ordered Cd₀.₈₇₅Hg₀.₁₂₅S [No. 156]; Stillinger-Weber (force field); lowest zone-center optical phonon frequency (negative if imaginary) 31.08 cm^-1
CaMgTl₂BrCl₅ [No. 1]; PET-MAD-S 1.6 (machine-learned potential) (remark: doubtful); volume 27 A^3/atom
Na3LiH4S4 [P1]; r²SCAN; lowest zone-center optical phonon frequency (negative if imaginary) 65.69 cm^-1; direction-averaged optical dielectric constant 2.587; n_avg (long-wavelength limit, mean over directions) 1.608
NbTiSi₂ [No. 31]; GGA-PBEsol; bulk modulus B0 177 GPa
Mo2SiGe [Cmmm]; r²SCAN-L; density of states within about 0.2 eV of the Fermi energy 0.860 states/eV per atom; mean carrier speed at the Fermi energy 5.008 10⁵ m/s
Ga3AlN4 [P-43m], +2.4% biaxial strain in the (001) plane, other dimensions held; MS-B86bl; strain energy Es 14.00 meV atom⁻¹; half-trace of the in-plane stress tensor (compression negative) 9.105 GPa
InGa₃AsSb₃ [No. 160]; HSE; bulk modulus B0 53 GPa
GaAl₄BAs₆ [No. 8], on the lattice of GaAl4BP6; LC-ωPBE; calculated lowest direct bandgap 5.962 eV
ZnInAsSe [R3m]; TASK; electron effective mass m* 0.10 m0
LiNbSeO₆ [No. 146]; GGA-PBEsol; lowest zone-center optical phonon frequency (negative if imaginary) 177.8 cm^-1; direction-averaged optical dielectric constant 6.102; Tr(κL)/3 at 300 K 8.729 W/m-K; basal-plane (⊥ c) lattice thermal conductivity at T = 300 K 8.273 W/m-K; c-axis phonon thermal conductivity κph at T = 300 K 9.640 W/m-K; lattice thermal conductivity (κxx + κyy + κzz)/3 at 300 K with one isotope per element 8.767 W/m-K
Sr₂Y₂CuAgSe₆ [No. 38]; r²SCAN; direction-averaged hole mass mh (harmonic mean) 0.570 m0
HfPtAuCu [No. 119]; DFT-LDA (remark: doubtful: it includes the strain energy of another functional's geometry); heat of formation -0.6 eV/atom
calcite CaCO3 [R-3c], +2.25% biaxial strain in the (10-10) plane; MN12-SX; calculated lowest direct bandgap 7.225 eV
RhNiAl2 [Cmmm]; MACE-MPA-0 (machine-learned potential); volume 13 A^3/atom
Cd2HgZnS4 [P3m1]; r²SCAN+D3(BJ) (remark: doubtful: it includes the strain energy of another functional's geometry); heat of formation -0.7 eV/atom
AlB2-type CrB₂ [No. 191]; r²SCAN; calculated Eg 0.0 eV; vs experiment: band gap 0 eV (a metal, no gap)